Formula; Space group; Case; Theory; Remark; Result; expt.
Ga2TeSH2; #1; -; HSE06+D3(BJ); doubtful: the cell and its end members may not have kept one structure; energy of mixing ΔE_mix (reference states: GaSH and GaTeH, both in space group P1) 19.47 meV atom⁻¹; -
TiOsIrAl; F-43m; -; HLE17; doubtful: the gap is so narrow that the bands may be inverted; hole effective mass (harmonic mean over directions) 0.162 mₑ; -
Ti5MoSi2; #115; -; r2SCAN meta-GGA; doubtful; "basal-plane ρ_e-ph at 300 K 112.2 μΩ cm; e-ph resistivity at 300 K (I ∥ c) 177.2 μΩ cm; electron-phonon coupling constant λ 1.212; conduction-electron mean free path at 300 K 0.935 nm"; -
Ca4ZnCuO6; #12; -; DFT (PBEsol); -; bulk elastic modulus 119 GPa; -
CsKLiP; #160; -; r2SCAN+rVV10; doubtful: it relaxed to a cell whose proportions differ from the given one's by over 8%; heat of formation -0.41 eV per atom; -
Zn2BC2; #139; -; HSE12; -; theoretical band gap E_g 0.00 eV; -
magnesium tungstate; #88; -; r2SCAN meta-GGA; -; cell volume per atom 10.9 Å3/atom; MgWO4 (P2/c): volume 11.00 Å³/atom (diffraction)
BaYF5; #123; -1.5% (001) biaxial strain; TASK; -; theoretical band gap E_g 8.66 eV; -
Mg3ZnO4; #187; -; LAK; -; cell volume per atom 11.2 Å3/atom; -
CsRbMg2Sb2; #99; -; r2SCAN meta-GGA; -; hole effective mass (harmonic mean over directions) 0.524 mₑ; -
MoZnInF6; P312; -; r2SCAN meta-GGA; -; magnetic moment 0.33 Bohr magnetons per atom; -
Sc3In2GaN6; #38; -; SevenNet-l3i5 (machine-learned potential); without LO-TO splitting; top zone-centre optical mode 565 cm-1; -
Ga2S2Se; Imm2; -; r2SCAN meta-GGA; without LO-TO splitting; top zone-centre optical mode 339 cm-1; -
BaGeAs2O8; C2/m; +1% biaxial strain in the (001) plane; HSE06+BSE; -; "E_B of the lowest-lying direct exciton 0.765 eV; energy of the first bright exciton 4.402 eV; BSE refractive index at 589 nm 1.847"; -
SnGeSi4; #119; -1.5% (001) biaxial strain; PET-OMat-S (machine-learned potential); -; "ΔE vs. the undeformed cell 4.229 meV atom⁻¹; average in-plane stress (tensile positive) -1.983 GPa"; -
WPd2Ag; P4/mmm; -0.75% biaxial strain in the (001) plane; HSE06 hybrid DFT; -; "density of states within about 0.2 eV of the Fermi energy 0.354 states/eV per atom; average Fermi velocity 7.061 10⁵ m/s; ΔE vs. the undeformed cell 2.059 meV atom⁻¹; average in-plane stress (tensile positive) -2.283 GPa"; -
CsMgN3O6; #146; -; PBEsol+D3(BJ); -; heat of formation -1.05 eV per atom; -
BaAl2Se2Te2; Cccm; +1% uniaxial strain along [100]; MVS; -; theoretical direct band gap 3.305 eV; -
open-framework silicon (Si24); #63; -0.5% (010) biaxial strain; DFT-LDA; -; "ΔE vs. the undeformed cell 0.586 meV atom⁻¹; average in-plane stress (tensile positive) -0.889 GPa"; -
Li2Ga; #63; uniaxial ε_[010] = +2%, ε_⊥ = 0; r2SCAN meta-GGA; -; "mean NN distance 2.651 angstrom; minimum first-shell coordination distance d_min of Ga 2.593 angstrom; largest Ga–ligand distance in the first coordination shell 3.240 angstrom"; -
TiHf2; #65; -; HSE06 hybrid DFT; without LO-TO splitting; top zone-centre optical mode 198 cm-1; -
BaSrICl3; #160; -; SevenNet-l3i5 (machine-learned potential); -; "Hill shear modulus 6.47 GPa; E_VRH 17.13 GPa; ω_max(Γ) of the simulation cell 177.4 cm-1; Poisson's ratio (Hill) 0.325; longitudinal sound velocity v_l (polycrystalline) 2.678 km/s; transverse elastic wave velocity in the polycrystal 1.365 km/s"; -
AgAlTe2; I-42d; -0.8% biaxial strain in the (110) plane; r2SCAN+D3(BJ); -; cell volume per atom 29.9 Å3/atom; unstrained AgAlTe2 (I-42d): volume 29.31 Å³/atom (diffraction)
CaGeF6; #225; -; DFT-LDA; -; theoretical direct band gap 6.116 eV; -